First-principles data

| Formula | Symmetry | Case | expt. | Method | Cell volume per atom [Å^3/atom] |
|---|---|---|---|---|---|
| Ta2HfN3 | P-6m2 | - | - | PBEsol | 11.0 |
| wurtzite cadmium sulfide | P6_3mc | (10-10)-plane biaxial strain: +2% | unstrained CdS (P63mc): volume 25.12 Å³/atom (diffraction) | PBEsol | 25.2 |
| ZnHgSeTe | R3m | - | - | SevenNet-0 (machine-learned potential) | 30.0 |
| Nb2Se3Te | P3m1 | - | - | PBE+D3(BJ) | 22.3 |